DFT results

Tl3Sb4O12 in R-3 by DFT (r2SCAN) -> density 6.94 g/cc, cohesive energy per atom 4.02 eV per atom, Fermi-level density of states 0.195 per eV per atom
potassium manganese chloride in P4/mbm by r²SCAN+U fit to orders, Monte Carlo -> Néel point from a spin-model fit to magnetic orders 85 K [measured: KMnCl3 (Pnma): Néel temperature 100 K (roughly)]